Simulation summary

Calculations on Sb₈Te₉ [R3̄m] ([112̄0] axis strained by +2%, remaining dimensions unchanged) with PBE+D3(BJ) yield a strain energy E_s of 3.061 meV per atom and an applied uniaxial stress (σ > 0 for tension) of 1.575 GPa.
With PBEsol, we obtain for CoAgCu₂ [Pmm2] (+0.8% strain applied along the [001] axis) a unit-cell edge length a of 2.554 Å, a b-axis lattice constant of 4.222 Å, a unit-cell parameter c of 4.670 Å, a density ρ of 9.690 g/cc, an average nearest-neighbor distance of 2.526 Å and a shortest Co–X distance (X in the first shell) of 2.535 Å.
With LDA, we obtain for Ni₃ZnB [Pm3̄m] a calculated band-gap energy of 0.0 eV.
With SevenNet-0 (machine-learned potential), we obtain for ScCu₂ [P6/mmm] (pressure: 3 GPa) (remark: without LO-TO splitting) a highest optical phonon frequency at Γ of 230 cm-1.
With PBE, we obtain for HfTiSiGe [Pmm2] (pressure: 6 GPa) a unit-cell edge length a of 3.760 Å, a b-axis lattice constant of 7.508 Å, a unit-cell parameter c of 4.574 Å, a density ρ of 8.414 g/cc, an average nearest-neighbor distance of 2.624 Å and a shortest Hf–X distance (X in the first shell) of 2.724 Å.
Calculations on K₂CaH₂Cl₂ [P4/mmm] with GW (G0W0 from PBE) yield a calculated minimum vertical band gap of 6.574 eV.
With LDA, we obtain for WSnSe₄ [P6̄m2] a lowest optical-branch frequency at the BZ center (negative for an imaginary mode) of 25.61 cm-1.
When NbO2 (I41/a) is measured, the volume is 11.72 Å³/atom (diffraction). Calculations on rutile NbO₂ [P4₂/mnm] with MACE-MPA-0 (machine-learned potential) yield a mean atomic volume of 12 A^3/atom.
Calculations on cubic InAs [F4̄3m] (under biaxial strain of -1% in the (001) plane) with HSE06 (remark: doubtful: it includes the strain energy of another functional's geometry) yield a strain energy E_s of 2.287 meV per atom.
Calculations on PbSi [F4̄3m] with PBE yield a mean atomic volume of 31 A^3/atom.
With PBEsol, we obtain for GaTaSi2 [R3m] (at 8 GPa) a mean density of states in a window of roughly ±0.2 eV centred on E_F of 0.530 states/eV per atom and a mean Fermi velocity ⟨v_F⟩ of 3.977 10⁵ m/s.
Calculations on YAgF₄ [R3̄m] with PBE yield a density ρ of 4.951 g/cc, an average nearest-neighbor distance of 2.294 Å, a unit-cell edge length a of 3.969 Å, a unit-cell parameter c of 20.11 Å and a mean distance d_avg of the 8 nearest atoms from the Y site of 2.296 Å.
Calculations on Zn₆S₅Se [P3m1] with PW91 yield a mean atomic volume of 21 A^3/atom.
With AM05, we obtain for Fe₃PtPd₄Ni₄ [Pmm2] a mean density of states in a window of roughly ±0.4 eV centred on E_F of 0.963 states/eV per atom, a spin polarization near the Fermi level of -57.86 % and a largest local spin magnetic moment μ_spin of 3.277 μ_B.
With LDA, we obtain for a freestanding sheet of GeScSbTe₄ (remark: doubtful) an electron affinity (EA) of 5.3 eV.
Calculations on CsSb₂Se₆ [Fd3̄m] with SevenNet-0 (machine-learned potential) yield a mean atomic volume of 33 A^3/atom.
Experiment gives HfO2 (phase not stated) a band gap of 5.6 eV. With GW (G0W0 from PBE), we obtain for cubic HfO2 [Fm-3m] a calculated band-gap energy of 5.4 eV.
With PBEsol, we obtain for hexagonal K₃Sb (under biaxial strain of -1% in the (0001) plane) a lowest optical-branch frequency at the BZ center (negative for an imaginary mode) of 37.27 cm-1.
Calculations on B₂NAs [C2/m] (under biaxial strain of -3% in the (001) plane) with vdW-DF-C09 yield a mean density of states in a window of roughly ±0.2 eV centred on E_F of 0.111 states/eV per atom.
With PBE+D3(BJ), we obtain for BiSbTe3 [R3m] a unit-cell edge length a of 4.329 Å, a unit-cell parameter c of 30.10 Å, a density ρ of 7.277 g/cc, an average nearest-neighbor distance of 3.062 Å, a shortest Bi–X distance (X in the first shell) of 3.063 Å and a largest Bi–ligand distance in the first coordination shell of 3.232 Å.
Calculations on V₂Sn₂S₇Se [P3m1] with PBE+D3(BJ) yield a mean atomic volume of 20 A^3/atom.
With PBEsol, we obtain for Rh₄SiAs [R3̄m] a mean atomic volume of 15 A^3/atom.
Calculations on In₂GaPSb₂ [I4̄m2] ([001] axis strained by +2%, remaining dimensions unchanged) with PBEsol yield a lowest optical-branch frequency at the BZ center (negative for an imaginary mode) of 44.24 cm-1.
Experiment gives SrTiO3 (Pm-3m) a band gap of 3.26 eV (an indirect gap, at a low temperature, by optical absorption, on a single crystal). With HSE06, we obtain for SrTiO₃ [P4mm] a calculated band-gap energy of 3.2 eV.
Calculations on Ba₂ZrHfO₆ [P4/mmm] (Pmmm initial structure) with PBE yield a relative energy vs. the P4/mmm polymorph of 0.00 meV per atom.
With PET-OMat-S (machine-learned potential), we obtain for FeMn₂ [P3̄m1] a modulus of rigidity (Hill average) of 67.82 GPa, a VRH-averaged elastic modulus E of 174.7 GPa, a stiffness matrix element C11 of 274.7 GPa, a stiffness matrix element C12 of 98.77 GPa, a stiffness matrix element C13 of 44.38 GPa and a stiffness matrix element C33 of 311.5 GPa.
Calculations on Mg₄SnGeSi₂N₈ [P1] with PBEsol yield a directionally averaged hole effective mass (harmonic mean) of 1.691 mₑ.
With PBEsol, we obtain for LaRh3Ga2 [P6/mmm] a mean atomic volume of 17 A^3/atom.
With PBE, we obtain for a freestanding sheet of Bi₂Br₃I₃ a unit-cell edge length a of 7.596 Å, a b-axis lattice constant of 13.18 Å, an average nearest-neighbor distance of 2.973 Å, a separation of the outermost nuclei along the surface normal of 3.772 Å, a shortest Br–X distance (X in the first shell) of 2.896 Å and a largest Br–ligand distance in the first coordination shell of 2.944 Å.
Calculations on Pb3In2O5F2 [I4/mmm] with PBEsol yield a formation energy from the elements of -1.5 eV atom⁻¹.
With MACE-MPA-0 (machine-learned potential), we obtain for AgInCr₄Se₈ [F4̄3m] (under biaxial strain of -2.25% in the (111) plane) a strain energy E_s of 7.610 meV per atom and a mean biaxial stress (tension positive) of -2.406 GPa.
Calculations on ScGaN2 [P3m1] with LAK yield a formation energy from the elements of -1.2 eV atom⁻¹.